MnKF3, (100)-oriented film, about 9 Å thick, with bromine in place of the outermost fluorine; DFT-PBEsol; valence band maximum below the vacuum level 5.26 eV
double perovskite BiLuSr2O6(010), 8.9 Å thick film; optB88-vdW; valence band maximum below the vacuum level 5.58 eV
ordered In0.5Al0.5Sb(100) (space group P-4m2), 11.2 Å thick film; DFT-r2SCAN; valence band maximum below the vacuum level 4.84 eV
Pb4GeTe5 (space group I4), (110) surface, 14.2 Å film; r2SCAN+rVV10; valence band maximum below the vacuum level 4.66 eV
CsC2N5(001) (space group C2/c), 12.0 Å thick film; DFT-r2SCAN; valence band maximum below the vacuum level 6.84 eV
GeO2(001) (space group C2/m), 10.5 Å thick film; DFT-HSE06; valence band maximum below the vacuum level 9.63 eV
perovskite LuGaO3 (space group Pnma), (100) surface, 11.0 Å film; HISS; valence band maximum below the vacuum level 7.90 eV
LiHTe(110) (space group Pmc21), 3.7 Å thick film; DFT-PBEsol; valence band maximum below the vacuum level 5.29 eV
rhombohedral WS2, two-dimensional crystal, 4 layers thick; DFT (LDA) (remark: doubtful); valence band maximum below the vacuum level 5.46 eV [experiment: WS2 (R3m): ionisation energy = 5.74 eV (film, 1 layer)]
PdCsCl3(110) (space group Ibam), 8.3 Å thick film; DFT-PBEsol; valence band maximum below the vacuum level 5.58 eV
MgZrO3 (space group R-3), (0001) surface, 9.4 Å film; EV93; valence band maximum below the vacuum level 5.09 eV
SrB2C2(100) (space group P4/mbm), 8.1 Å thick film; DFT-HSE06; valence band maximum below the vacuum level 4.41 eV
HfNa2I6 (space group R-3), two-dimensional crystal, 1-layer; DFT (LDA); valence band maximum below the vacuum level 6.71 eV
Na2CrO4 (space group I-42m), (100) surface, 5.5 Å film; DFT-PBEsol; valence band maximum below the vacuum level 6.36 eV
SbS2 (space group C2/m), sheet, 2 layers; r2SCAN+D3(BJ); valence band maximum below the vacuum level 4.97 eV
CaBi2S4 (space group R-3m), sheet, 1 layer; DFT-r2SCAN; valence band maximum below the vacuum level 6.72 eV